r2SCAN meta-GGA gives a 2D sheet of Mg2SiSe6S (remark: doubtful: the cells may differ in a second way, such as a distortion that only some of them made, so their differences needn't come from the stated change) a calculated band gap of 1.5 eV.
DFT (PBEsol) predicts that WO3 (P4/nmm) has a bulk modulus of 187 GPa. Experiment gives WO3 (P21/c) a bulk modulus of 27 GPa.
DFT (PBE) predicts that InB5P6 (Cm) has a formation energy of -0.1 eV/atom.
PET-OMat-S (machine-learned potential) predicts that PtAl (R-3m) has a volume of 15 Å³/atom.
DFT (PBEsol) predicts that NbTi3O8 (P2/m) ((010) in-plane biaxial strain of -0.5%) has a lattice constant a of 4.634 Å, a lattice constant b of 2.965 Å, a lattice constant c of 9.275 Å, a density of 4.750 g/cm³, a mean distance to the nearest neighbour of 1.961 Å and a shortest distance from Ti to its first shell of neighbours of 1.931 Å.
PBE+U gives V4Cr2O9F3 (Amm2) a calculated gap between filled and empty bands at the mesh's k-points, which can be wider than the band gap (0 if under 0.1 eV) of 0.00 eV.
DFT (PBE) predicts that Ni5Cu3Al4 (P3m1) (at the lattice parameters of Ni5Cu3In4) has a density of states within about 0.4 eV of the Fermi level of 0.595 states/eV per atom.
DFT-LDA gives In2AlAsSb2 (P3m1) (+1% biaxial strain in the (0001) plane) (remark: without LO-TO splitting) a highest zone-center phonon of 316 cm-1.
DFT (PBE) predicts that Ta2O5 (Pmmn) (-1.5% equibiaxial strain in (001), other strain components zero) has a calculated smallest direct gap of 3.058 eV. As measured, unstrained Ta2O5 (Amm2) has a band gap of 4.0 eV (powder, diffuse reflectance).
DFT (PBEsol) gives Ti3VO8 (Cmmm) ((100) in-plane biaxial strain of +1.2%) a largest spin moment on one atom of 0.837 μB, an energy relative to the unstrained cell of 5.032 meV/atom and a mean in-plane stress, positive in tension of 6.806 GPa.
DFT-LDA gives GeGa2Te4 (R3m) ((0001) in-plane biaxial strain of -0.8%) (remark: doubtful) a density of states within about 0.2 eV of the Fermi level of 0.228 states/eV per atom.
DFT (PBEsol) gives InGaAlAs3 (Pmm2) (ε_[001] = -0.75%, uniaxial) an electron effective mass of 0.04 m_e.
PET-OMat-S (machine-learned potential) predicts that GaAl4As5 (R3m) has a volume of 24 Å³/atom.
revPBE+D3 gives Ga4SbP3 (P-43m) a volume of 23 Å³/atom.
PET-OMat-S (machine-learned potential) predicts that TaWCN (Pmm2) has a volume of 11 Å³/atom.
PET-OMAD-S+D3(BJ) (machine-learned potential) gives SrCaTiSnO6 (Pmmm) a volume of 12 Å³/atom.
DFT-LDA gives Mg2SSe (P-4m2) ((001) in-plane biaxial strain of +2.4%) an energy relative to the unstrained cell of 3.288 meV/atom and a mean in-plane stress, positive in tension of 0.936 GPa.
DFT (PBEsol) predicts that SnCd2ZnO4 (P3m1) has a density of states within about 0.2 eV of the Fermi level of 0.132 states/eV per atom.
PBEsol+D3 predicts that BaFCl (P4/nmm) (-1.5% biaxial strain in the (100) plane) has a volume of 22 Å³/atom. In experiments on unstrained BaFCl (P4/nmm), the volume is 23.56 Å³/atom (diffraction).
DFT-LDA gives Mn2Co4GeSb (R-3m) a lattice constant a of 4.052 Å, a lattice constant c of 19.90 Å, a density of 9.507 g/cm³ and a mean distance to the nearest neighbour of 2.415 Å.
DFT (PBE) gives HfTiO4 (P-421m) a lattice constant a of 4.755 Å, a lattice constant c of 6.201 Å, a density of 6.877 g/cm³ and a mean distance to the nearest neighbour of 1.986 Å. Measurements on HfTiO4 (Pbcn) find a density of 7.21 g/cm³.
r2SCAN+D3(BJ) gives Cd4S2SeTe (P3m1) (30% unlike-species pairs, P3m1 ordering) (remark: doubtful: it includes the strain energy of another functional's geometry) an energy relative to the P3m1 order with 40% unlike pairs of -0.906 meV/atom.
r2SCAN meta-GGA predicts that TiCo (Pm-3m) has a magnetic moment of 0.4 μB/atom.
MEAM (force field) predicts that MnFe2 (P-3m1) ((10-10) in-plane biaxial strain of -1.5%) has a volume of 12 Å³/atom.
MACE-MPA-0 (machine-learned potential) gives YNbSi4 (I4/mmm) a formation energy of -0.1 eV/atom.
PET-MAD-S 1.6+D3(BJ) (machine-learned potential) predicts that GaSc2N3 (P-3m1) has a shear modulus (Hill average) of 130.6 GPa, a Young's modulus (Hill average) of 328.4 GPa, an elastic constant C11 of 446.3 GPa, an elastic constant C12 of 138.4 GPa, an elastic constant C13 of 105.5 GPa and an elastic constant C33 of 439.8 GPa.
DFT (PBE) gives tetragonal BaNi2As2 (I4/mmm) (-2.4% uniaxial strain along [110]) a calculated band gap of 0.0 eV. In the lab, unstrained BaNi2As2 (I4/mmm) shows a band gap of 0 eV (metallic, no gap).
DFT (PBEsol) predicts that TiTaNbC3 (P-3m1) has a volume of 11 Å³/atom.
MACE-MPA-0 (machine-learned potential) predicts that GeSi3 (P-4m2) ((100) in-plane biaxial strain of -3%) (remark: without LO-TO splitting) has a highest zone-center phonon of 441 cm-1. As measured, Si0.75Ge0.25 (diamond-type random alloy, Fd-3m) has a highest zone-centre phonon of 502 cm⁻¹ (film, 300 K, Raman scattering).
DFT (PBEsol) gives ZrRuBi (P-62m) (at 2 GPa) a density of states within about 0.2 eV of the Fermi level of 0.667 states/eV per atom.
PBE+D3(BJ) predicts that Mg2CdSn5O8 (Pm) (at 2 GPa) has a volume of 16 Å³/atom.
DFT (PBE) predicts that a 2D sheet of SnBiSbS4 has a lowest optical phonon at the zone centre (negative if imaginary) of 28.11 cm⁻¹.